Calculated properties

Formula	Space group	System	Theory	Remark	Volume per atom [Å³ per atom]	measured
Zn2InSn2	I4/mmm	-	LDA	-	22.1	-
CaSnS2	Imma	-	PET-OMat-S+D3(BJ) (machine-learned potential)	-	23.5	-
AgIn5	Cmmm, orthorhombic	ε_biax = -1.6% in the (100) plane	PBEsol	-	23.3	-
UPt4B	P6/mmm, hexagonal	-	HSE06	-	16.1	-
ZnHg2SSe2	P3m1, trigonal	-	MS-PBEl	-	21.3	-
FeIn2	Fddd, orthorhombic	-	PBEsol	not the ground state	18.3	-
Sn3Pb3STe5	Cm, monoclinic	-	PET-MAD-S 1.6 (machine-learned potential)	-	33.0	-
RhCoAl2	Pm-3m, cubic	-	PBEsol	-	12.2	-
Cu2GeS2Te	Imm2	-	HSE06	-	21.2	-
TiSn2NbSe8	P3m1, trigonal	ε_biax = -1% in the (0001) plane	HSE06+D3(BJ)	-	22.1	-
Mn2SnPb3	Fmm2, orthorhombic	ε_biax = +2.4% in the (001) plane	PBEsol	-	22.4	-
SrPbLa2CoTe2O12	R3, rhombohedral	-	MACE-MPA-0 (machine-learned potential)	-	13.7	-
ordered CuGeS0.5Se1.5	Cmmm, orthorhombic	-	PBEsol	-	17.8	-
Mg4Sn3S7	Imm2, orthorhombic	-	r2SCAN	-	21.0	-
rock-salt tantalum carbide	-	-	SCAN	-	11.0	volume = 11.04 Å³/atom (diffraction)
Cu2MnHfS4	I-42m	+1% biaxial strain in the (010) plane	PET-OMat-S (machine-learned potential)	-	20.5	-
indium monoselenide (InSe)	I4/mmm, tetragonal	ε_biax = +1% in the (001) plane	PBEsol	-	24.7	-
SrCu2GeTe4	I-42m, tetragonal	-	PBEsol	-	28.0	-
In3Al4P4As3	R3m, rhombohedral	-	r2SCAN	-	23.7	-
titanium dichloride (TiCl2)	Fmm2, orthorhombic	-	PET-OMat-S+D3(BJ) (machine-learned potential)	-	19.1	-
CO2	P42/mnm	at 2 GPa	HSE06+D3	-	12.9	CO2 (Pa-3) at ambient pressure: volume = 14.82 Å³/atom (150 K, diffraction)
InBAsSb	P4/mmm, tetragonal	-	OFR2	-	20.4	-
YCuO3	R-3c, rhombohedral	-	SevenNet-l3i5 (machine-learned potential)	-	11.0	-
SrCaIrGaO6	Cm	-1% uniaxial strain along [001]	SevenNet-l3i5 (machine-learned potential)	-	12.0	-
C8H2I4O4	C2/m	-	rVV10	-	19.9	-
Zr2Ti2Ru3N7	R3m, rhombohedral	-	PET-OMat-S (machine-learned potential)	-	10.4	-
Mo3Ru4Co	Cmm2	-	PBEsol	-	13.7	-
Si4Ge3Sn	Amm2	at 2 GPa	PBEsol	-	22.2	-
Hf2PtNiGe2	R3m, rhombohedral	-	r2SCAN	-	17.8	-
La2CoAg	P21/m	-0.75% uniaxial strain along [010]	PET-OMat-S (machine-learned potential)	doubtful: it relaxed to a cell whose proportions differ from the given one's by over 8%	25.8	-
Pt2NiAgCu8	P2/m, monoclinic	-	MACE-MPA-0 (machine-learned potential)	-	13.1	-
Rb3K2HgSb2	R-3m	-	PET-OMAD-S (machine-learned potential)	-	39.8	-